Q: What does PBEsol + Boltzmann transport give for MgNiGe (space group Pnma) (remark: the same calculation in r2SCAN missed its lab check)?
A: The electrical resistivity due to phonon scattering at 373 K, current along a is 37.0 μΩ-cm, the b-axis phonon-limited resistivity at 373 K is 16.0 μΩ-cm, the electrical resistivity due to phonon scattering at 373 K, current along c is 21.3 μΩ-cm and the direction-averaged phonon-limited resistivity at 373 K is 21.9 μΩ-cm.

Q: What does scalar-relativistic r2SCAN give for a free pair of neutral gallium and arsenic atoms (lowest electronic state found)?
A: The ε_HOMO(R = 0.6 Å) is -2.41 eV, the ε_HOMO(R = 0.7 Å) is -2.24 eV, the ε_HOMO(R = 0.8 Å) is -6.99 eV, the ε_HOMO(R = 0.9 Å) is -7.52 eV, the ε_HOMO(R = 1 Å) is -7.77 eV and the ε_HOMO(R = 1.1 Å) is -7.51 eV.

Task: estimate the optB88-vdW//rev-vdW-DF2 result for the reaction Mo(NH3)F3* → Mo(NH2)(HF)F2* on Mo/N-terminated β-Mo2N(001) (remark: this method puts whole depositions too far uphill).
Answer: reaction energy E_rxn, non-interacting separate adsorbates 0.97 eV

Q: What does r2SCAN+rVV10 give for NH3/SiO2 (single molecule on a pristine free-standing hexagonal bilayer) (remark: r2SCAN+rVV10 missed its lab check on the few such cases measured)?
A: The energy at the translocation transition state relative to the isolated gas species and membrane is 0.78 eV, the E_ads (physisorption, negative = bound) is -0.172 eV, the energy at the in-pore minimum relative to the free gas is -0.193 eV, the activation energy for permeation from the physisorbed state is 0.95 eV and the E(highest point of passage) − E(well inside the opening) is 0.97 eV.

Task: estimate the r2SCAN meta-GGA result for the recoil ejection of O from the surface of bare anatase TiO2(101) (kick along the outward normal to the O atom, which has 3 O-Ti bonds to the surface and lies 0.64 Å below the highest atom, 1.16 nm² cell at 0 K) (remark: not checked against measurements).
Answer: energy to remove a neutral O atom to infinity without relaxation 8.82 eV

Task: estimate the a collision-limit estimate on PBE0-D3(BJ) result for the gas-phase reaction AlMe2(iPr) → AlMe2 + iPr (remark: not checked against measurements).
Answer: common logarithm of an upper bound on the high-pressure-limit rate constant in s⁻¹ at 200 °C -12.2, common logarithm of an upper bound on the high-pressure-limit rate constant in s⁻¹ at 300 °C -6.8 and common logarithm of an upper bound on the high-pressure-limit rate constant in s⁻¹ at 400 °C -3.0

Task: estimate the DD-PBE0 result for interstitial H in amorphous In-Ga-Zn oxide (In:Ga:Zn = 3:1:1) (Fermi level at the conduction band minimum, against ½H2) (remark: a learned potential made the glass; not checked against measurements).
Answer: σ(E_f) over sites, q = +1 0.22 eV and site-to-site standard deviation of the defect formation energy (q = -1, hydride only for q = -1) 0.25 eV

Task: estimate the B3LYP-D4/C-PCM result for the aqueous oxidation of the Si-Si bond of SiH(GeH3)(SiH3)-SiH3 (a cluster model of SiGe) by peracetic acid (3 further explicit waters, etchant at 1 mol/L, one-step oxidation) (remark: this method missed its lab check).
Answer: Gibbs free energy rise ΔG (25 °C, between the two barrier-defining points of ωB97M-V) 108.8 kJ mol⁻¹

Q: What does DD-PBE0 on r2SCAN+rVV10 geometries give for rutile-structured TiO2 with Ti-site Zr substitution (5 in 8 f.u.) (one quasi-random cell, stress-free, space group Imm2) (remark: not checked against measurements)?
A: The calculated bandgap is 4.15 eV.

Q: What does HSE06-D3(BJ)//r2SCAN+rVV10 give for the reaction Zr(CH3)4* → Zr vacancy + Zr(CH3)4(g) at a top Zr atom (originally bonded to 6 F) on β-ZrF4(-111) (1.80 nm² cell) (remark: not checked against measurements)?
A: The energy cost of releasing the etch product from the surface into the gas phase is 0.71 eV.

Q: What does r2SCAN on r2SCAN+rVV10 geometries give for one N2 molecule in a-Si2N2O (at one cell's bottleneck, in a ring of 6 Si, 5 N and 1 O atoms, centred 1.83 Å from the nearest atom of the undisturbed glass, closest contact N to N 2.33 Å) (remark: not checked against measurements; a learned potential made the glass; for the intact gas, which may also react with the glass)?
A: The Ea for permeation (highest transition state on the easiest route through the glass vs. the free gas) is 4.21 eV and the activation energy for diffusion, from the most stable site to the top of the easiest path through the glass is 3.12 eV.

Q: What does r2SCAN meta-GGA give for Rh2Ge (space group Pnma) (axes b < a < c)?
A: The length of lattice vector a is 5.493 Å, the b lattice parameter is 4.012 Å and the c is 7.577 Å.
Experimentally, it has a = 5.44, b = 4, c = 7.57 Å (diffraction, on the paper's own axes).

Q: What does HSE06 ΔSCF on r2SCAN geometries give for the Al(In)-H(i) associate in bixbyite indium oxide (space group Ia-3) (charge +1, on the In site with 6 O at 2.18 Å, atom: O with 1 H at 0.98 Å, 1 Al at 2.05 Å, 3 In at 2.29 to 2.62 Å and 1 O at 2.59 Å, 1.0 Å from the defect) (remark: such values missed their lab check)?
A: The EB(O 1s) − EB(O 1s, perfect crystal) is 2.19 eV.

Task: estimate the r2SCAN on HSE06 geometries result for the Cu(Zn)-N(O) associate in zinc oxide (ZnO) (charge 0, spin 1, about C1 symmetry, nucleus: Cu with 1 N at 1.82 Å and 3 O at 1.98 to 2.02 Å, part of the defect and with the most spin) (remark: transition-metal guests' couplings missed their lab check; the orbital term is left out, and may be large).
Answer: b(⁶³Cu) in A∥ = a + 2b 112 MHz

Q: What does ωB97M-V//ωB97X-D3(BJ) give for the gas-phase ion-pair formation e⁻ + NMe3 → NMe2⁺ + CH3⁻ + e⁻ (parent molecule: trimethylamine) (remark: not checked against measurements; a ground state's spin is unsure; the ion is taken intact, though it has a lower isomer)?
A: The thermodynamic energy threshold E_thr at 0 K is 12.05 eV.

Q: What does HSE06 hybrid DFT give for the B(Si)-P(Si) associate in β-silicon nitride (space group P63/m) (charge +1, spin 1/2, about C1 symmetry, nucleus: Si with 4 N at 1.71 to 1.82 Å, 1.82 Å from the atom with the most spin) (remark: the isotropic part lacks core polarization)?
A: The Fermi-contact hyperfine coupling a for silicon-29 is 26.0 MHz and the ²⁹Si anisotropic HFCC A_aniso (A∥ = A_iso + 2A_aniso) is 0.29 MHz.

Q: What does r2SCAN meta-GGA give for an O atom (bonded to 1 In and 2 Ga; 3.76 Å from the defect) at an O vacancy holding two H (charge +2; as one H on metal and a hydroxyl; the missing O was bonded to 4 In; nearest metals In at 2.0 Å, In at 2.3 Å, In at 2.4 Å, In at 2.7 Å and In at 3.6 Å) in amorphous 2:1:1 indium-gallium-zinc oxide (remark: such values missed their lab check; a learned potential made the glass)?
A: The ¹⁷O quadrupolar coupling constant C_Q is 3.94 MHz and the EFG asymmetry parameter η is 0.23.

Q: What does DFT (PBEsol) give for Ti-alloyed polar Pca2₁ ZrO2 with Ti on 9.38% of cation sites (stress-free, one quasi-random Zr29Ti3O64 cell, uniform polarization reversal with oxygen crossing the cation planes, through Pbcm) (remark: the same calculation in r2SCAN+rVV10 missed its lab check; real films switch at far lower fields)?
A: The intrinsic coercive field from max. dE/dP along the path, forward switching is 12.6 MV/cm and the intrinsic coercive field from the maximum slope of the switching path, backward is 12.8 MV/cm.

Task: estimate the ωB97M(2)//PBE0-D3(BJ) result for the gas-phase reaction Al(C2H5)2(hfac) → Al(CF2C(O)CHC(CF3)O)(C2H5) + CH3CH2F (hfac: hexafluoroacetylacetonate) (remark: not checked against measurements).
Answer: heat of reaction, ΔH, at 298 K 112.9 kJ mol⁻¹

Q: What does r2SCAN+rVV10 give for a cluster of 3 Co atoms on the bare TiC(100) surface (unreacted with the surface) (remark: this method missed its lab check; its magnetic state differs between methods)?
A: The energy of the heaped or upright form less the flat-lying form is 1.76 eV.

Q: What does r2SCAN + spin-orbit coupling give for BaAg5 (space group P6/mmm) (remark: not checked against measurements)?
A: The ρ₀λ product along a (constant mean free path approximation) is 21.5 ×10⁻¹⁶ Ω m², the c-axis ρ₀λ figure of merit in the constant-mean-free-path approximation is 9.07 ×10⁻¹⁶ Ω m² and the (ρ₀λ)_avg, average over transport directions, constant mean free path is 14.7 ×10⁻¹⁶ Ω m².

Task: estimate the optB88-vdW//rev-vdW-DF2 result for CH3C(CH)CH3/Ru(10-11) (remark: the same calculation in rev-vdW-DF2 missed its lab check).
Answer: formation energy relative to CH4(g) and H2(g) 2.07 eV

Task: estimate the r2SCAN+rVV10 result for a free-standing (010) film of 6 cation layers cut from monoclinic (P21/c) ZrO2 (with 1 × (O replaced by 2 F) on each face per 27 Å² cell) (remark: not checked against measurements).
Answer: mean surface M–(μ_2-F) bond distance 2.13 Å, mean Bader charge of 2-coordinate fluorine at the surface -0.76 e, mean surface M–(μ_2-O) bond distance 1.97 Å, mean Bader charge of 2-coordinate oxygen at the surface -1.18 e, mean surface M–(μ_3-O) bond distance 2.17 Å and mean Bader charge of 3-coordinate oxygen at the surface -1.32 e

Task: estimate the transition-state theory on optB88-vdW//r2SCAN+rVV10 result for the reaction [C5H7O2]* + MoF6 → F* + [C5H7O2]MoF5* at a full inhibitor layer of acetylacetone (enol) (bound by Hacac → C5H7O2* + ½ H2; 2.7 per nm²) on clean W(110) surface (1.48 nm² cell, gas at 10 Pa) (remark: not checked against measurements; each molecule is taken to wait as the bound ion; from a constrained structure, not a true saddle; its electronic state is in doubt; the adsorbed precursor is ionized, so this holds only at about one per cell; the product can fall back, so it assumes a further step that takes 1 s; with estimated vibrations).
Answer: log10 of the site-normalised net rate (s⁻¹) at 250 °C, parallel reactions not considered -8.2, log10 of the site-normalised net rate (s⁻¹) at 400 °C, parallel reactions not considered -8.6 and log10 of the site-normalised net rate (s⁻¹) at 550 °C, parallel reactions not considered -9.3

Task: estimate the ωB97M-V/C-PCM//B3LYP-D4 result for In-As bond oxidation in an aqueous medium with H2O2 as the oxidizing agent (InAs represented by an In(OH)2(H2O)-AsH2 cluster) (3 further explicit waters, etchant at 1 mol/L, multistep oxidation) (remark: this method missed its lab check; probably too high, as this functional overestimates saddles with a long O-O bond; includes the metal's uptake of water; the metal may hold too few waters).
Answer: Gibbs energy of the first transition state relative to the separated reactants (As-O forms, O-O breaks and 2 H transfers, 25 °C) 117.1 kJ/mol

Task: estimate the r2SCAN meta-GGA result for a pair of boron and oxygen interstitials in copper (Cu) (space group Fm-3m) (108-site supercell).
Answer: B–O separation in the most stable configuration found 1.35 Å

Q: What does r2SCAN-D4/SMD//B3LYP-D4 give for the splitting of the Sn–N bond of Sn(OH)3-NHSn(OH)3 (a molecular model of the oxidised surface of tin nitride) on reaction with HF in water (3 further explicit waters, etchant at 1 mol/L, a path on which the metal first binds the new group) (remark: this method missed its lab check; the metal has fewer neighbors than in many solids, so may react far more easily than its film; the metal may hold too few waters; ωB97M-V's barriers on metals are below measured ones; forms with a further bridge, which can be much lower, were left out)?
A: The Gibbs free energy barrier at 25 °C (largest rise from the reactants or any preceding minimum) is 56.8 kJ mol⁻¹ and the log10 of the per-bond transition state theory rate in s⁻¹ at 25 °C in 1 M etchant is 2.8.

Task: estimate the a collision-limit estimate on PBE0-D3(BJ) result for the gas-phase reaction WEtCl5 → WCl5 + Et (remark: not checked against measurements; spin-orbit coupling is treated only roughly).
Answer: common logarithm of an upper bound on the high-pressure-limit rate constant in s⁻¹ at 200 °C 9.6, common logarithm of an upper bound on the high-pressure-limit rate constant in s⁻¹ at 300 °C 11.3 and common logarithm of an upper bound on the high-pressure-limit rate constant in s⁻¹ at 400 °C 12.4

Task: estimate the r2SCAN-D4/SMD//B3LYP-D4 result for the wet-etch reaction in which aqueous HF2⁻ breaks the Ge-Ge bond of germanium modeled as a GeH2(GeH3)-GeH3 cluster (3 further explicit waters, etchant at 1 mol/L, direct path with no adduct) (remark: this method missed its lab check; a lower path may exist; ωB97M-V's barriers for Ge and SiGe are far above those from measured etch rates).
Answer: Gibbs free energy barrier at 25 °C (largest rise from the reactants or any preceding minimum) 145.4 kJ mol⁻¹ and log10 of the per-bond transition state theory rate in s⁻¹ at 25 °C in 1 M etchant -12.7

Q: What does DLPNO-CCSD(T)/CBS//B3LYP-D4 plus ωB97M-V/SMD solvation with no outer waters and a literature proton hydration energy give for C2H4N4(aq) ⇌ H⁺(aq) + C2H3N4⁻(aq) (ligand, in any protonation state: 3-amino-1,2,4-triazole) (remark: the same calculation in ωB97M-V/SMD missed its lab check; the method's mean absolute error on like measurements is 3.2 log units)?
A: The −log Ka at 25 °C is 15.3.

Q: What does r2SCAN on r2SCAN+rVV10 geometries give for a Cl atom (bonded to Al; one of 3 alike) of intact adsorbed AlCl3 on Si0.5Ge0.5(100)-(2×1), with one H on each dimer atom (coverage 0.82 per nm²) (remark: one random arrangement of the alloy)?
A: The Bader charge on Cl in the ground state is -0.80 e, the QTAIM charge of Cl in the presence of the core hole, including the hole's charge is 0.01 e, the number of electrons gained by the adsorbate on core-hole formation from Bader analysis, which overestimates the charge transfer is 0.15 and the initial-state ΔBE(Cl 2p3/2) range across like atoms (max − min) is 0.21 eV.

Q: What does transition-state theory with Eckart tunneling on PBE0-D3(BJ)//ωB97X-D3(BJ) give for the gas-phase protolysis TaCl5 + CH3CH(CH3)OH → Ta(CH3CH(CH3)O)Cl4 + HCl (remark: the same calculation in ωB97M-V missed its lab check on rates; overstated, as the saddle lies below the reactants)?
A: The log10 k_HPL at 100 °C (k in cm³/molecule/s) is -13.0, the log10 k_HPL at 200 °C (k in cm³/molecule/s) is -13.5, the log10 k_HPL at 300 °C (k in cm³/molecule/s) is -13.8 and the log10 k_HPL at 400 °C (k in cm³/molecule/s) is -13.9.